Calculated properties

cubic carbon (space group Fd-3m, No. 227) was studied in BEEF-vdW, where its volume equals 5.7 Å³ per atom. In the lab, C (Fd-3m) shows a volume of 5.67 Å³/atom (323 K, diffraction).